First-principles data

- Al3ScC3 (P6_3/mmc), uniaxial strain ε = +0.5% along [0001]: DFT-PBEsol volume 11.6 Å³ per atom; vs observed: unstrained Al3ScC3 (P63/mmc): volume 11.68 Å³/atom (diffraction)
- VTiHfN3 (P3m1): PW91 density of states within about 0.2 eV of the Fermi level 0.517 states/eV per atom